First-principles data

Pt5Cd intermetallic in No. 12, at the lattice parameters of Pt5Zn by r²SCAN => softest optical mode frequency at q = 0 (negative if unstable) 92.26 cm⁻¹
Ga2Se2Te in No. 71 by HISS => softest optical mode frequency at q = 0 (negative if unstable) -140.4 cm⁻¹
Cs2AsF5 in No. 107 by PET-MAD-S 1.6 (machine-learned potential) => G_VRH 7.56 GPa, isotropic Young's modulus in the Voigt–Reuss–Hill (VRH) scheme 19.87 GPa, c11 26.87 GPa, c12 11.37 GPa, c13 14.02 GPa, c33 29.29 GPa
Ga4Al2PSb5 in No. 156 by LDA => heat of formation -0.13 eV per atom
La3CuGe3 (lanthanum copper germanide) in No. 44, (001) in-plane biaxial strain of -1% by TASK => mean density of states in a window of roughly ±0.2 eV centred on E_F 0.692 states/eV per atom
Ga2AlN3 (gallium aluminum nitride) in No. 156, at 5 GPa by PET-MAD-S 1.6 (machine-learned potential) => volume per atom 10.8 A^3/atom
Ti4Ni3Cu intermetallic in No. 47 by PET-OMat-S (machine-learned potential) => volume per atom 13.8 A^3/atom
CuAl2-type iron digermanide, at 6 GPa by PBEsol => net magnetic moment μ 0.33 Bohr magnetons per atom
BaCaAg2Sn2 intermetallic in No. 44, (100) in-plane biaxial strain of -2.25%, no out-of-plane cell relaxation by PBEsol (remark: without LO-TO splitting) => highest phonon wavenumber at q = 0 (without LO–TO splitting) 168 cm⁻¹
CuPt-ordered GaP0.5As0.5, (0001) in-plane biaxial strain of -0.5% by HSE06 => calculated E_g 1.95 eV [experimental value: unstrained GaP0.5As0.5 (alloy, F-43m): band gap = 2.0 eV (300 K)]
VPd2Pt in P4/mmm, -1.6% biaxial strain in the (100) plane by PBEsol => softest optical mode frequency at q = 0 (negative if unstable) 120.0 cm⁻¹
BiScSeTe2 in No. 166 by r²SCAN+rVV10 => volume per atom 30.6 A^3/atom